DFT results

Q: What does rev-vdW-DF2 give for TaWSe4 in P-6m2 (on the lattice of TaWS4)?
A: The theoretical band gap E_g is 0.00 eV.

Q: What does r²SCAN give for GeSiCSn in Cm (+1.5% biaxial strain in the (001) plane)?
A: The theoretical band gap E_g is 0.00 eV.

Q: What does HSE06@PBE give for AgTaO3 in R-3c (+1.5% uniaxial strain along [1-100])?
A: The theoretical band gap E_g is 3.75 eV.

Task: estimate the PBE0@PBE result for ordered W0.5Mo0.5O3 in P4mm.
Answer: theoretical band gap E_g 2.41 eV

Q: What does HSE06@PBE give for ordered Ga0.75Al0.25N in P-43m?
A: The theoretical band gap E_g is 3.64 eV.
In experiments on Ga0.75Al0.25N (alloy, P63mc), the band gap is 3.95 eV (film, 106 nm, 300 K, spectroscopic ellipsometry).

Q: What does rSCAN give for Ru7Si4 in P-6m2 (on the lattice of Ni7Si4)?
A: The theoretical band gap E_g is 0.00 eV.

Task: estimate the HSEsol result for ordered Sn0.75Si0.25O2 in Pmmm (-1% biaxial strain in the (010) plane).
Answer: theoretical band gap E_g 2.69 eV

Q: What does HSE give for LaCrTeO6 in P-31c?
A: The theoretical band gap E_g is 4.16 eV.

Task: estimate the HSE result for Mn2Co2N in Cmmm.
Answer: theoretical band gap E_g 0.00 eV

Task: estimate the SCAN result for DyPdBi in F-43m (remark: not the ground state).
Answer: theoretical band gap E_g 0.00 eV

Q: What does r²SCAN give for SbB2As3 in Cmc21 (at 16 GPa)?
A: The theoretical band gap E_g is 0.00 eV.

Q: What does PW91 give for Ba2NF in P-3m1 (+4.5% biaxial strain in the (0001) plane)?
A: The theoretical band gap E_g is 1.19 eV.

Task: estimate the HSE06@PBE result for Na2Zn2CSe in P4mm (+3% uniaxial strain along [110]).
Answer: theoretical band gap E_g 1.11 eV

Q: What does GGA-PBE give for KAsF6 in R-3 (on the lattice of RbAsF6)?
A: The theoretical band gap E_g is 5.02 eV.

Q: What does HSE give for gamma-Si3N4 in Fd-3m?
A: The theoretical band gap E_g is 4.75 eV.
Experimentally, it has a band gap of 4.8 eV (c (cubic)).

Q: What does HSE03 give for BaPbTi2O6 in Amm2 (+1.5% biaxial strain in the (001) plane, other dimensions held)?
A: The theoretical band gap E_g is 3.38 eV.

Q: What does GGA-PBEsol give for epsilon-FeSi in P213 (remark: doubtful: the gap is so narrow that the bands may be crossed or inverted)?
A: The theoretical band gap E_g is 0.14 eV.
Experiment gives FeSi (P213) a band gap of 0.06 eV (ε, B20).

Q: What does vdW-DF-C09 give for ordered W0.5Mo0.5Se2 in P-3m1 (+1% biaxial strain in the (0001) plane)?
A: The theoretical band gap E_g is 0.74 eV.
In the lab, W0.5Mo0.5Se2 (monolayer, P63/mmc) shows an optical gap of 1.65 eV (monolayer, 12 K, photoluminescence).

Q: What does GGA-PBEsol give for ordered Sn0.25Ge0.5Si0.25O2 in Cmm2 (+2% biaxial strain in the (001) plane)?
A: The theoretical band gap E_g is 1.19 eV.

Q: What does r²SCAN give for ordered GeS0.5Te0.5 in P4/mmm?
A: The theoretical band gap E_g is 0.00 eV.

Task: estimate the HSE06@PBE result for Mg3ZnO4 in Pmm2 (+0.75% biaxial strain in the (010) plane).
Answer: theoretical band gap E_g 3.59 eV

Task: estimate the LDA result for K4CdP2 in R-3m (+3% uniaxial strain along [0001]).
Answer: theoretical band gap E_g 0.79 eV

Q: What does AM05 give for PbAl in R-3m?
A: The theoretical band gap E_g is 0.00 eV.

Task: estimate the rev-vdW-DF2 result for ZnGeO2 in Cm.
Answer: theoretical band gap E_g 2.15 eV

Task: estimate the r²SCAN result for RbFePBr in Cc (+3% uniaxial strain along [001], other dimensions held) (remark: doubtful).
Answer: theoretical band gap E_g 0.00 eV

Task: estimate the GW (G₀W₀@PBE) result for cubic PbTiO3 in Pm-3m (started as Pmmm).
Answer: theoretical band gap E_g 3.04 eV

Q: What does HSE06@PBE give for W2MoO9 in P-3m1?
A: The theoretical band gap E_g is 1.91 eV.

Task: estimate the PBE+D4 result for ordered CuGa0.5Al0.5O2 in Pc.
Answer: theoretical band gap E_g 0.23 eV
Measurements on CuGa0.5Al0.5O2 (alloy, R-3m) find a band gap of 2.84 eV (optical absorption).

Q: What does HSE06@PBE give for ordered Ca0.5Sr0.5ZrO3 in Amm2?
A: The theoretical band gap E_g is 5.43 eV.

Q: What does LDA give for Ti3Co3Ge2Si in P-62m (+1% biaxial strain in the (0001) plane)?
A: The theoretical band gap E_g is 0.00 eV.

Task: estimate the HSE result for cubic SnTiO3.
Answer: theoretical band gap E_g 1.99 eV
When SnTiO3 (R-3) is measured, the band gap is 1.82 eV (powder, diffuse reflectance).

Task: estimate the r²SCAN result for GaAl2B3N6 in P3m1.
Answer: theoretical band gap E_g 4.18 eV